With r2SCAN+U, we obtain for Ba4Co2Ga2O11 in R-3m a volumetric mass density of 6.05 g/cc and a decomposition energy ΔE$_d$ (compound minus competing phases) of 76 meV/atom.
With r2SCAN+rVV10, we obtain for RbCuBr$_3$ in I4/mcm an average volume per atom of 27.9 A^3/atom.
With r2SCAN+U, we obtain for Rb$_3$NiO$_2$(O$_2$)$_2$ in P-1 a largest atom-resolved magnetic moment of 0.78 μ_B, a saturation magnetic polarisation J$_s$ of 0.00 T and an energy advantage of parallel spin alignment over the best alternative arrangement of -3 meV per magnetic atom.
With PBE, we obtain for Y$_8$Ge$_3$I$_8$ in R-3m an E$_f$ of -1.18 eV/atom.
With r2SCAN, we obtain for hilgardite-type Pb$_2$B$_5$O$_9$I a magnetic moment per atom of 0.00 μ_B/atom.
Calculations on beta-F$_{6}$Na$_{2}$Th with HSE06 yield a computed direct band gap of 9.16 eV.
With r2SCAN, we obtain for ordered Rb$_{0.5}$K$_{0.5}$BaF$_3$ in P2$_1$/m an E$_f$ of -3.63 eV/atom.
With r2SCAN+U, we obtain for manganese orthosilicate (Mn$_2$SiO$_4$) in Fddd a maximum altermagnetic spin splitting of 0.58 eV, an average AM spin splitting of 0.150 eV and an E(lowest non-altermagnetic order) − E(lowest altermagnetic order) of 8.3 meV per magnetic atom.
With PBEsol, at 300 K with vibrations, we obtain for Ba$_2$AuBi in Fm-3m a V(300 K) from PBEsol including phonons of 35.11 A^3/atom.
With r2SCAN, we obtain for PtIn$_4$Te$_2$ in I4/mcm a volumetric mass density of 8.16 g/cc, a decomposition energy ΔE$_d$ (compound minus competing phases) of 265 meV/atom, an atomisation energy per atom of 3.10 eV/atom and a density of states at the Fermi level of 0.49 per eV per atom.
Calculations on NaY$_2$CoO$_6$ in P2$_1$/c with PBE yield a volumetric mass density of 5.06 g/cc, an atomisation energy per atom of 5.57 eV/atom and a density of states at the Fermi level of 0.63 per eV per atom.
Calculations on KLi$_2$PS$_4$ in I-42m with r2SCAN+rVV10 yield a volumetric mass density of 2.10 g/cc, a decomposition energy ΔE$_d$ (compound minus competing phases) of -23 meV/atom and an atomisation energy per atom of 3.63 eV/atom.
Calculations on AlSbBr$_6$ in C2/m with r2SCAN+D4 yield a computed bandgap of 3.15 eV.
With r2SCAN, we obtain for La2Ti2O7 in Cmc21 a driving force (−ΔE) for reaction with solid Si of 0.41 eV per Si atom and a first-step silicon uptake by weight of starting material of 17.4 %.
With r2SCAN, we obtain for K$_2$CrTe$_2$ in C2/m an average volume per atom of 36.5 A^3/atom.
Calculations on CaSc$_2$Si$_2$ in I4/mmm with r2SCAN yield a computed bandgap of 0.00 eV.
With r2SCAN, we obtain for TlAgTe$_2$ in P-4m2 an average volume per atom of 35.3 A^3/atom. In the lab, TlAgTe2 (I-4m2) shows a volume of 29.23 Å³/atom (diffraction).
With HSE06, we obtain for lithium lanthanum orthosilicate (LiLaSiO$_4$) in I-4 a computed direct band gap of 6.83 eV.
Calculations on BaNi$_3$As$_3$ in Pm-3n with r2SCAN yield a volumetric mass density of 6.51 g/cc, an atomisation energy per atom of 4.08 eV/atom and a density of states at the Fermi level of 0.71 per eV per atom.
With r2SCAN, we obtain for Li3Ga(BO3)2 in P-1 a volumetric mass density of 2.97 g/cc, a decomposition energy ΔE$_d$ (compound minus competing phases) of 14 meV/atom and an atomisation energy per atom of 5.52 eV/atom.
With r2SCAN, we obtain for Ti$_3$Co$_4$Ge$_2$Si in P3m1 an average volume per atom of 13.3 A^3/atom.
With HSE06, we obtain for orthorhombic perovskite sodium magnesium hydride a computed direct band gap of 4.54 eV.
Calculations on alpha-manganese selenide in Fm-3m (transition: Néel) with r2SCAN linear response, Monte Carlo yield an AFM transition temperature T_N from linear-response J$_{ij}$ of 129 K. Experiment gives it a Néel temperature of 150 K (approximate).
Calculations on CaLaRu$_4$ in F-43m with PBE yield an E$_f$ of 0.04 eV/atom.